According to MACE-MPA-0 (machine-learned potential), Ba2SrZr3O9 (space group Cmmm) (remark: without LO-TO splitting) has a top optical phonon of 763 cm-1.
According to PET-MAD-S 1.6 (machine-learned potential), hcp ruthenium (P = 8 GPa) (remark: without LO-TO splitting) has a top optical phonon of 250 cm-1.
According to PBE+D4, In2GaAs3 (space group I-4m2) (remark: without LO-TO splitting) has a top optical phonon of 237 cm-1.
According to DFT-PBEsol, ordered AlP0.25As0.75 (space group Pmm2) (remark: without LO-TO splitting) has a top optical phonon of 413 cm-1.
According to rev-vdW-DF2, CdZnSeTe (space group Pmm2) (+2% biaxial strain parallel to (001)) (remark: without LO-TO splitting) has a top optical phonon of 197 cm-1.
According to SevenNet-l3i5 (machine-learned potential), Cu2NbN2Br (space group P-6m2) (remark: without LO-TO splitting) has a top optical phonon of 497 cm-1.
At the optB88-vdW level, antimony telluride (space group R-3m) ((0001) biaxial strain, ε_∥ = +2%, ε_⊥ = 0) (remark: without LO-TO splitting) shows a top optical phonon of 150 cm-1. In the lab, unstrained Sb2Te3 (rhombohedral layered tetradymite type, R-3m) shows a highest zone-centre phonon of 165.3 cm⁻¹ (single crystal, 300 K, Raman spectroscopy).
According to PBE+D4, rock-salt CsBr (space group Fm-3m) (-3% biaxial strain in the (001) plane) (remark: without LO-TO splitting) has a top optical phonon of 89 cm-1. Experimentally, unstrained CsBr (Pm-3m) has a highest zone-centre phonon of 76.39 cm⁻¹ (measured phonon dispersion).
At the SevenNet-l3i5 (machine-learned potential) level, ScInAlN3 (space group Imm2) (remark: without LO-TO splitting) shows a top optical phonon of 587 cm-1.
At the PW91 level, wurtzite Si0.5Ge0.5 (under uniaxial strain of -1.5% in the [1-100] direction) (remark: without LO-TO splitting) shows a top optical phonon of 405 cm-1. Experiment gives Si0.5Ge0.5 (diamond-type random alloy, Fd-3m) a highest zone-centre phonon of 490 cm⁻¹ (film, 300 K, Raman scattering).
At the PET-MAD-S 1.6+D3(BJ) (machine-learned potential) level, CdHgTe2 (space group P3m1) (+1% biaxial strain in the (0001) plane) (remark: without LO-TO splitting) shows a top optical phonon of 145 cm-1.
According to DFT-PBEsol, L12 Ni3Pd (remark: without LO-TO splitting) has a top optical phonon of 276 cm-1.
At the PBE+D3(BJ) level, titanium disulfide (space group P-3m1) (+2.4% biaxial strain parallel to (0001)) (remark: without LO-TO splitting) shows a top optical phonon of 361 cm-1.
According to MACE-MPA-0 (machine-learned potential), Sc3AlN4 (space group Pmmm) (remark: without LO-TO splitting) has a top optical phonon of 649 cm-1.
According to r2SCAN+rVV10, 1T-hafnium diselenide (-0.5% biaxial strain parallel to (0001)) (remark: without LO-TO splitting) has a top optical phonon of 224 cm-1.
At the PET-OMAD-S (machine-learned potential) level, a 2D form of gallium selenide (uniaxial strain of +1% parallel to the shortest primitive vector) (remark: without LO-TO splitting) shows a top optical phonon of 297 cm-1.